Calculated properties

vdW-DF2 gives cubic perovskite KMnF3 (Pm-3m) an energy of formation of -2.9 eV/atom.

vdW-DF3-opt2 predicts that Sc5 Si3 (P6$_{3}$/mcm) has an energy of formation of -0.8 eV/atom. Measurements on it find a formation enthalpy of -719.1 kJ/mol (solute-solvent drop calorimetry at 1473 K).

vdW-DF3-opt2 gives Cl1 F6 Na3 Sn2 (R$\bar{3}$c) an energy of formation of -2.5 eV/atom.

vdW-DF2 predicts that Cu2 O2 Pb1 (C2/c) has an energy of formation of -1.0 eV/atom.

r2SCAN predicts that AuCl3 (P21/c) has an energy of formation of -0.4 eV/atom. When AuCl3 (P21/c) is measured, the formation enthalpy is -28.1 kcal/mol, or -0.305 eV/atom (298 K).

r²SCAN+D4 gives indium tribromide (C2/m) an energy of formation of -1.0 eV/atom. In the lab, InBr3 (C2/m) shows a formation enthalpy of -428.8 kJ/mol (at 298 K).

RPBE predicts that AlB2-type terbium diboride has an energy of formation of -0.5 eV/atom.

vdW-DF3-opt2 gives beta-uranyl oxide (P2$_{1}$) an energy of formation of -3.1 eV/atom. Measurements on UO3 (P21) find a formation enthalpy of -1220 kJ/mol (β).

revPBE gives stannite copper zinc tin selenide an energy of formation of -0.4 eV/atom. Experimentally, Cu2ZnSnSe4 (I-4) has a formation enthalpy of -392 kJ/mol (calorimetry of direct synthesis from the elements).

r2SCAN predicts that As2 In2 Sr1 (P6$_{3}$/mmc) has an energy of formation of -0.8 eV/atom.

rVV10 predicts that hP12-tungsten diboride (P6$_{3}$/mmc) has an energy of formation of -0.3 eV/atom.

r²SCAN, corrected for spin-orbit coupling gives aeschynite-type calcium metatantalate an energy of formation of -3.3 eV/atom.

HSE06 predicts that B2 ScRu (Pm$\bar{3}$m) has an energy of formation of -0.7 eV/atom. In the lab, ScRu (Pm-3m) shows a formation enthalpy of -89 kJ/mol (powder, direct synthesis calorimetry).

BLYP predicts that Pt3 Ta1 (P2$_{1}$/m) has an energy of formation of -0.7 eV/atom.

r²SCAN+D3 gives Ba3NiSb2O9 (P63mc) an energy of formation of -2.3 eV/atom.

BEEF-vdW gives B1 caesium hydride an energy of formation of -0.2 eV/atom. In the lab, it shows a formation enthalpy of -49.91 kJ/mol, or -0.2586 eV/atom.

PBE predicts that Sb2O5 (C2/c) has an energy of formation of -1.2 eV/atom. When it is measured, the formation enthalpy is -232 kcal/mol (298 K).

rVV10 gives K2CrO4 (Pnma) an energy of formation of -2.2 eV/atom. Measurements on it find a formation enthalpy of -1403.7 kJ/mol (298 K).

rVV10 gives ytterbium dichloride (Pbca) an energy of formation of -2.5 eV/atom. When it is measured, the formation enthalpy is -191.1 kcal/mol (298 K).

r2SCAN predicts that Ruddlesden-Popper Ba$_{3}$Zr$_{2}$S$_{7}$ (P4$_{2}$/mnm) has an energy of formation of -2.2 eV/atom.

MACE-MPA-0 (a learned potential that was trained on PBE), at its own relaxed structure and not DFT's gives ceria (cerium(IV) oxide) (Fm$\bar{3}$m) an energy of formation of -3.4 eV/atom. In experiments on it, the formation enthalpy is -1088.7 kJ/mol (cerianite, 298.15 K).

r²SCAN0 gives Cu1 Y1 (Pm$\bar{3}$m) an energy of formation of -0.2 eV/atom. In the lab, it shows a formation enthalpy of -39 kJ/mol.

HSE06+D3 gives danburite (CaSi$_{2}$B$_{2}$O$_{8}$) an energy of formation of -2.9 eV/atom.

r2SCAN predicts that B1 sodium fluoride has an energy of formation of -3.0 eV/atom. In experiments on it, the formation enthalpy is -575.4 kJ/mol (298 K, NIST-JANAF thermochemical tables).